Experimentally, LiCu2BP2O8(OH)2 (P212121) has a volume of 10.24 Å³/atom (296 K, diffraction). Calculations on LiCu2BP2O8(OH)2 (P212121) with r2SCAN+U yield an average volume per atom of 10 Å3/atom.